Calculations on PbSnSe3 in P4/mbm with PBEsol yield an energy of formation of -0.21 eV/atom.

Calculations on Ta2WGe2 in P4/mbm (-1.5% biaxial strain in the (001) plane) with PET-OMAD-S (machine-learned potential) yield a volume of 15.6 Å³/atom.

Calculations on Mg<sub>2</sub>SnO<sub>4</sub> in C2/m (+1.5% strain applied along the [100] axis) with RS-DDH yield a calculated smallest direct gap of 5.402 eV.

Calculations on ordered In<sub>0.5</sub>Al<sub>0.5</sub>P<sub>0.5</sub>Sb<sub>0.5</sub> in P2<sub>1</sub>/m with PBEsol yield a density of states within about 0.2 eV of the Fermi level of 0.294 states/eV per atom.

Calculations on AgLi<sub>2</sub>InF<sub>6</sub> in R3 with SevenNet-0 (machine-learned potential) yield a volume of 13.2 Å³/atom.

Calculations on full-Heusler VFe<sub>2</sub>Al (under biaxial strain of +0.5% in the (001) plane) with r²SCAN (remark: without LO-TO splitting) yield a top optical phonon of 392 cm-1.

With PBEsol, we obtain for Heusler MnCo2Si in Fm-3m a net moment of 1.25 μB/atom. In experiments on it, the saturation moment per atom is 1.24 μB (L2_1).

Calculations on wurtzite CdTe with Stillinger-Weber (force field) yield a bulk modulus of 43 GPa. Experimentally, CdTe (phase not stated) has a bulk modulus of 42.4 GPa (298 K, adiabatic, from measured elastic constants).

With TM, we obtain for Rh<sub>3</sub>IrAl<sub>4</sub> in P4/mmm (under biaxial strain of -1% in the (110) plane) a density of states within about 0.2 eV of the Fermi level of 0.271 states/eV per atom.

Calculations on GaAl<sub>4</sub>N<sub>2</sub>P<sub>3</sub> in R3m (under biaxial strain of +1.6% in the (10-10) plane) with BEEF-vdW yield a volume of 17.1 Å³/atom.

With HSE06, we obtain for Zr<sub>3</sub>Ti<sub>2</sub>VCu<sub>2</sub> in C2 a density of states within about 0.2 eV of the Fermi level of 0.428 states/eV per atom, a spin polarisation near the Fermi level of 0.29 % and a largest spin moment on one atom of 2.334 μB.

With MACE-MPA-0 (machine-learned potential), we obtain for MnCu<sub>2</sub>Ga in Fm-3m (Fm-3m starting geometry) a lowest optical phonon at the zone centre (negative if imaginary) of 125.4 cm⁻¹.

With HSE12s, we obtain for InGaS3 in P61 (-1.5% uniaxial strain along [0001]) a calculated band gap of 3.32 eV. In the lab, unstrained InGaS3 (P61) shows a band gap of 2.73 eV (imaging spectroscopic ellipsometry).

With MACE-MPA-0 (machine-learned potential), we obtain for C<sub>4</sub>SO<sub>7</sub> in R3 a volume of 12.4 Å³/atom.

Calculations on B<sub>4</sub>PAsBiSb in Pm with r2SCAN0 yield a calculated smallest direct gap of 1.710 eV.

With LDA, we obtain for Ba2AlNbO6 in Fm-3m a calculated smallest direct gap of 3.084 eV.

With PBEsol, we obtain for GdAgOS in P4/nmm a bulk modulus of 89 GPa.

Calculations on TaSbRh<sub>6</sub> in P4/mmm with WC yield a calculated band gap of 0.00 eV.

With HSE06, we obtain for beta-cristobalite SiO<sub>2</sub> in I-42d (under biaxial strain of -1.2% in the (100) plane) a calculated band gap of 7.71 eV. Experimentally, unstrained SiO2 (amorphous, fused silica) has a band gap of 9.0 eV (298 K).

With MACE-MPA-0 (machine-learned potential), we obtain for Hf2Zr2RuRh3 in P1 a volume of 18.0 Å³/atom.

Calculations on TiIrCo<sub>4</sub> in F-43m (-1.2% strain applied along the [001] axis) with PET-OMat-S (machine-learned potential) yield a volume of 12.2 Å³/atom.

With rev-vdW-DF2, we obtain for TaSn<sub>2</sub>S<sub>3</sub>Se<sub>3</sub> in P3m1 (lattice fixed to that of TaPt<sub>2</sub>S<sub>3</sub>Se<sub>3</sub>) a density of states within about 0.2 eV of the Fermi level of 0.236 states/eV per atom.

Calculations on TiMoPt<sub>4</sub>Ag<sub>2</sub> in P-4m2 with HSE06 yield a net moment of 0.52 μB/atom.

With r2SCAN+rVV10, we obtain for CClN in I4mm (at 3 GPa) a volume of 18.3 Å³/atom. Measurements on CClN (Pmmn) at ambient pressure find a volume of 21.63 Å³/atom (diffraction).

Calculations on Ga2TeSe in Ima2 (+3% biaxial strain in the (001) plane) with rMS-RPBEl yield a mean in-plane stress, positive in tension of 1.413 GPa.

Calculations on nevskite (BiSe) in P-3m1 (+1.5% strain applied along the [1-100] axis) with GFN1-xTB (tight binding) yield a volume of 26.8 Å³/atom. Experiment gives unstrained BiSe (Fm-3m) a volume of 26.87 Å³/atom (diffraction).

With PBEsol, we obtain for InGa6As7 in R3m a volume of 23.5 Å³/atom.

Calculations on Pu<sub>3</sub>Cd in P4mm with PBEsol (remark: doubtful) yield a largest spin moment on one atom of 3.877 μB.

Calculations on BeCd3S4 in P-43m with HSE06 yield a calculated band gap of 2.78 eV.

Calculations on SrHgAs in P-6m2 with LDA yield an energy of formation of -0.66 eV/atom.

Calculations on Fe<sub>3</sub>NiS<sub>6</sub> in R-3 with PBEsol yield a density of states within about 0.2 eV of the Fermi level of 0.968 states/eV per atom, a spin polarisation near the Fermi level of -42.85 % and a largest spin moment on one atom of 1.068 μB.

With LDA, we obtain for Cu<sub>6</sub>Si in R-3m a density of states within about 0.2 eV of the Fermi level of 0.279 states/eV per atom.